Calculated properties

rev-vdW-DF2 run on ordered NbMoSe0.5Te3.5 [P3m1] finished: enthalpy of formation = -0.37 eV atom⁻¹
MACE-MPA-0 (machine-learned potential) run on GaZn3Ni4Mn4Nb4 [P-43m] (remark: without LO-TO splitting) finished: highest optical phonon frequency at Γ = 235 1/cm
DFT (PBEsol) run on Fe9Hf2Sc [R-3m] finished: net magnetization = 1.07 μ_B/atom
DFT (r2SCAN) run on ordered Ta0.625Nb0.375 [P4/mmm], (001) biaxial strain, ε_∥ = +1.5%, ε_⊥ = 0 finished: calculated electronic band gap = 0.00 eV
DFT (LDA) run on Ni4Pt3Mn [P4/mmm], (001) in-plane biaxial strain of +0.5% (remark: not the ground state; doubtful) finished: volume per atom = 12.1 Å³ per atom
PET-OMAD-S+D3(BJ) (machine-learned potential) run on ordered In0.5Ga0.5S0.25Se0.75 [Pm] (remark: without LO-TO splitting) finished: highest optical phonon frequency at Γ = 301 1/cm
DD-r2SCANH run on HfBi2BaO6 [R3], applied [0001]–[1-100] shear of +2.25% finished: calculated electronic band gap = 4.52 eV
PET-OMat-S (machine-learned potential) run on Hf2Sc3N4 [R-3m], uniaxially strained by +0.5% along [0001] finished: volume per atom = 13.1 Å³ per atom
DFT (r2SCAN) run on Cr2O [Pbcn], lattice fixed to that of Cr2N finished: calculated electronic band gap = 0.00 eV
DFT (PBEsol) run on SrCaGeO4 [Cmcm] finished: incompressibility = 138 GPa
DFT (PBEsol) run on MnFe6 [C2/m], +1% uniaxial strain along [010] (remark: not the ground state; doubtful) finished: calculated electronic band gap = 0.00 eV
PBEsol+SOC run on HgMn4O5 [I4/m], FM ordering finished: net magnetization = 1.91 μ_B/atom
DFT (PBEsol) run on In4Al2Sr3 [C2/m] finished: D(E) averaged from about 0.2 eV below to about 0.2 eV above E_F = 0.405 states/eV per atom
SG4 run on ordered FrZn0.5Cd0.5As [P-6m2], (0001) biaxial strain, ε_∥ = +1.5%, ε_⊥ = 0 finished: E(ε) − E(0) = 4.038 meV per atom, mean biaxial stress (tension positive) = 1.395 GPa
DFT (LDA) run on ordered Ge0.75Sn0.25Se0.25Te0.75 [R3m] finished: calculated E_g (direct) = 0.436 eV
DD-RSH-CAM+SOC run on NaAs3O4Br2 [Amm2] finished: calculated E_g (direct) = 2.873 eV
PET-OMat-S (machine-learned potential) run on CoNi12Li3 [P4/mmm] finished: enthalpy of formation = 0.01 eV atom⁻¹
LC-ωPBE run on orthorhombic silicon(IV) sulfide [Ibam] finished: calculated E_g (direct) = 9.826 eV
TPSS run on RhV [Pmma], lattice fixed to that of NbRh finished: D(E) averaged from about 0.2 eV below to about 0.2 eV above E_F = 1.176 states/eV per atom, average Fermi velocity = 3.328 10⁵ m/s, spin polarization around the Fermi energy = -2.76 %, largest atomic spin magnetic moment = 1.164 μB
HSE03 run on CdMg3Te4 [Pmm2] finished: strong-absorption onset (α = 10 μm⁻¹) = 3.327 eV, spectral reflectance at 589 nm = 19.50 %, real part of the complex refractive index at 589 nm = 2.582, k at 589 nm = 0.000, real part of the complex refractive index at 193 nm = 2.130, k at 193 nm = 2.164
PET-OMAD-S+D3(BJ) (machine-learned potential) run on Bi2Ge3O9 [P63/m], -1.2% biaxial strain in the (11-20) plane finished: E(ε) − E(0) = 1.611 meV per atom, mean biaxial stress (tension positive) = -1.531 GPa
DFT (PBEsol) run on RuYH6 [C2/m] finished: D(E) averaged from about 0.2 eV below to about 0.2 eV above E_F = 0.263 states/eV per atom
DFT (PBEsol) run on Ir4ErMg [F-43m] finished: volume per atom = 16.8 Å³ per atom
v2-sregTM run on MoCdN2 [P63mc] finished: D(E) averaged from about 0.2 eV below to about 0.2 eV above E_F = 0.151 states/eV per atom
PET-OMat-S (machine-learned potential) run on C14 TiCr2 [P63/mmc], -2% biaxial strain in the (0001) plane finished: volume per atom = 13.1 Å³ per atom [experiment: unstrained TiCr2 (P63/mmc): volume 14.05 Å³/atom (diffraction)]
hybrid DFT (HSE06) run on Mg2Cd5Te7 [R3m] finished: calculated electronic band gap = 1.86 eV
MS0 run on YbSe [Pm-3m], on the lattice of PuSe (remark: 4f levels left out) finished: calculated E_g (direct) = 0.716 eV
DFT (r2SCAN) run on TiCdBaSe4 [P21/m] finished: shortest Ti–neighbor distance in the first coordination shell = 2.387 Å, maximum first-shell Ti–neighbour separation r_max = 2.391 Å
DFT (r2SCAN) run on SrCoPdO6 [P-31m], +1% uniaxial strain along [0001] finished: a-axis lattice constant = 4.986 Å, unit cell dimension c = 10.98 Å, calculated density = 4.904 g/cc, mean nearest-neighbour (NN) spacing = 1.962 Å, shortest Co–neighbor distance in the first coordination shell = 1.844 Å, maximum first-shell Co–neighbour separation r_max = 1.844 Å
DFT (r2SCAN) run on ordered In0.8Ga0.2P0.8As0.2 [R3m] finished: calculated density = 4.802 g/cc, mean nearest-neighbour (NN) spacing = 2.507 Å, a-axis lattice constant = 4.140 Å, unit cell dimension c = 50.86 Å, average As-site bond length (4 nearest neighbors) = 2.598 Å
BEEF-vdW run on Pt5Cr [Pm], lattice fixed to that of CrAu5 finished: net magnetization = 0.00 μ_B/atom
DFT (r2SCAN) run on AgYSi [P63/mmc] finished: volume per atom = 20.7 Å³ per atom